antimony [P4/mmm]
functional: PBEsol+D3(BJ)
calculated band gap: 0.00 eV
experimental value: Sb (amorphous): band gap 0.1 eV

Ga4TeSe3 [P3m1], at 4 GPa
functional: PBE+D3(BJ)
calculated band gap: 0.33 eV

t-selenium, +0.8% biaxial strain parallel to (0001)
functional: DFT (LDA)
calculated band gap: 0.35 eV
experimental value: unstrained Se (hexagonal selenium, P3121): band gap 1.8 eV (quoted experimental value)

nickel thiophosphate [C2/m]
functional: rev-vdW-DF2
calculated band gap: 0.36 eV
experimental value: band gap 1.6 eV

Si3CGe2 [Imm2]
functional: GFN1-xTB (tight binding)
calculated band gap: 0.00 eV

MoWO6 [P4mm], +0.75% biaxial strain parallel to (001)
functional: HSE06@PBE
calculated band gap: 1.79 eV

Ga3AlN4 [Cm], +1% biaxial strain in the (100) plane
functional: HSE06@PBE
calculated band gap: 3.33 eV
experimental value: Al0.25Ga0.75N (alloy, amorphous): optical gap 4.1 eV (film, from transmission cutoff near 300 nm, UV-visible transmission)

magnesium sulphide [P6_3mc], +2% biaxial strain parallel to (0001)
functional: B3LYP
calculated band gap: 4.73 eV

InAlPSb [R3m], +2% biaxial strain parallel to (0001)
functional: DFT-PBE
calculated band gap: 0.00 eV

TiNbS2Se2 [P-6m2], external pressure of 1.5 GPa
functional: PBE+D3(BJ)
calculated band gap: 0.00 eV

GeSi5 [P3m1], external pressure of 1 GPa
functional: HSE06@PBE
calculated band gap: 1.11 eV

Al3AsSb2 [P3m1], shear strain of +1.5% between the [0001] and [1-100] directions
functional: r²SCAN+rVV10
calculated band gap: 0.80 eV